Task: estimate the DFT-r2SCAN result for Ru$_{2}$NiAl$_{3}$ in P4/mmm.
Answer: resistivity times mean free path, ρλ (along c) 17.16 10⁻¹⁶ Ω m²

Q: What does GW (G0W0@r²SCAN) give for KGeSb in P3m1?
A: The calculated band gap is 0.67 eV.

Q: What does DFT-PBEsol give for NiAs-type IrSb?
A: The volume is 19.3 Å³ per atom.

Task: estimate the DFT-PBEsol result for MgCdSeS in Pmm2 (-2.25% biaxial strain in the (001) plane, other dimensions held).
Answer: energy relative to the unstrained cell 12.48 meV/atom and mean in-plane stress, positive in tension -4.448 GPa

Q: What does DFT (LDA) give for Li2AgIn in F-43m?
A: The density of states within about 0.2 eV of the Fermi level is 0.309 states/eV per atom and the mean Fermi velocity is 10.54 10⁵ m/s.

Q: What does DFT-PBEsol give for SrRuGa$_{3}$ in I4mm?
A: The formation energy is -0.31 eV per atom.

Task: estimate the r²SCAN+D3(BJ) result for NbWSSe$_{3}$ in P3m1 (pressure: 8 GPa) (remark: without LO-TO splitting).
Answer: highest zone-center phonon frequency 425 cm⁻¹

Q: What does DFT-r2SCAN give for Co$_{4}$CuAgAl$_{2}$ in Cmmm ((001) in-plane biaxial strain of +4.5%)?
A: The lowest optical phonon at the zone centre (negative if imaginary) is 69.77 cm⁻¹.

Q: What does PET-OMAD-S (machine-learned potential) give for GaB$_{3}$As$_{3}$Sb in P3m1 (remark: without LO-TO splitting)?
A: The highest zone-center phonon frequency is 643 cm⁻¹.

Task: estimate the DFT-r2SCAN result for LiAgAl$_{2}$TeSe$_{3}$ in Cm.
Answer: volume 25.2 Å³ per atom

Task: estimate the DFT (LDA) result for Ta$_{2}$Rh in I4/mcm.
Answer: formation energy -0.29 eV per atom

Q: What does DFT-r2SCAN give for PbCd$_{2}$ZnSe$_{4}$ in Pm ((001) in-plane biaxial strain of +1.2%)?
A: The energy relative to the unstrained cell is 1.316 meV/atom and the mean in-plane stress, positive in tension is 0.596 GPa.

Task: estimate the PBEsol+D3 result for In$_{3}$Sn$_{2}$ in P$\bar{3}$m1.
Answer: density of states within about 0.2 eV of the Fermi level 0.488 states/eV per atom

Q: What does DFT-r2SCAN give for Cr2MoIr6Zn3 in Cmmm?
A: The mean distance from Cr to its 12 nearest neighbours is 2.649 Å.

Q: What does DFT-HSE06 give for ZnCd$_{3}$Se$_{4}$ in P$\bar{4}$3m?
A: The formation energy is -0.79 eV per atom.

Q: What does DFT-r2SCAN give for CsLaSe$_{2}$ in R$\bar{3}$m?
A: The lattice constant a is 4.485 Å, the lattice constant c is 25.13 Å, the density is 4.891 g/cm³ and the mean distance to the nearest neighbour is 3.198 Å.

Q: What does HSE06+D3(BJ) give for α-As$_{2}$Te$_{3}$ in C2/m (-4.5% [001] uniaxial strain, lateral dimensions fixed)?
A: The calculated smallest direct gap is 0.692 eV, the energy relative to the unstrained cell is 11.15 meV/atom and the uniaxial stress, positive in tension is -3.074 GPa.
In experiments on unstrained As2Te3 (C2/m), the band gap is 1.0 eV (298 K).

Q: What does DFT-PBEsol give for half-Heusler LaPtBi in F$\bar{4}$3m?
A: The shear modulus (Hill average) is 36.84 GPa, the Young's modulus (Hill average) is 97.10 GPa, the elastic constant C11 is 153.8 GPa, the elastic constant C12 is 56.49 GPa, the elastic constant C44 is 30.55 GPa and the Poisson's ratio (Hill average) is 0.318.

Q: What does DFT-r2SCAN give for TaMoGa in I4mm?
A: The resistivity at 300 K is 45.7 μΩ cm.

Q: What does DFT-PBEsol give for CsKIn$_{2}$O$_{2}$ in Cm (remark: without LO-TO splitting)?
A: The highest zone-center phonon frequency is 378 cm⁻¹.

Q: What does DFT-PBEsol give for GaAl$_{2}$NP$_{2}$ in Imm2 (pressure: 6 GPa)?
A: The calculated smallest direct gap is 0.355 eV.

Q: What does PET-OMat-S (machine-learned potential) give for AlB2PAs2 in Imm2 (+1% uniaxial strain along [010])?
A: The volume is 16.2 Å³ per atom.

Q: What does DFT-r2SCAN give for LiNaMoS$_{4}$ in I$\bar{4}$?
A: The mean electron effective mass is 1.35 electron masses.

Task: estimate the DFT-PBEsol result for ZnS in P3m1 ((10$\bar{1}$0) in-plane biaxial strain of -1%).
Answer: volume 19.0 Å³ per atom
In experiments on unstrained ZnS (P63mc), the volume is 19.81 Å³/atom (diffraction).

Task: estimate the DFT-r2SCAN result for CuBiOTe in P4/nmm (-0.75% uniaxial strain along [100]) (remark: without LO-TO splitting).
Answer: highest zone-center phonon frequency 380 cm⁻¹

Task: estimate the DFT-r2SCAN result for Hg$_{5}$Se$_{4}$Te in R3m (-2.4% [0001] uniaxial strain).
Answer: lattice constant a 4.461 Å, lattice constant c 52.95 Å, density 7.895 g/cm³, mean distance to the nearest neighbour 2.681 Å, shortest distance from Se to its first shell of neighbours 2.649 Å and longest distance from Se to its first shell of neighbours 2.695 Å

Q: What does MS1 give for In$_{3}$GaPAs$_{3}$ in R3m?
A: The formation energy is -0.24 eV per atom.

Q: What does DFT-PBEsol give for CrMo$_{2}$Ru$_{6}$Si$_{3}$ in Immm?
A: The net magnetic moment is 0.20 μB per atom.

Q: What does DFT-PBEsol give for LaPt$_{2}$Al in R$\bar{3}$m?
A: The formation energy is -1.07 eV per atom.

Q: What does DFT-HSE06 give for MgHgZn2Se4 in I-42m?
A: The volume is 25.4 Å³ per atom.

Task: estimate the M06 result for BePb$_{3}$S$_{4}$ in I$\bar{4}$2m.
Answer: calculated band gap 1.31 eV

Task: estimate the DFT-r2SCAN result for ZrPtZn in Cmcm.
Answer: electron-phonon coupling constant λ 0.755 and electrons' mean free path at 300 K 4.237 nm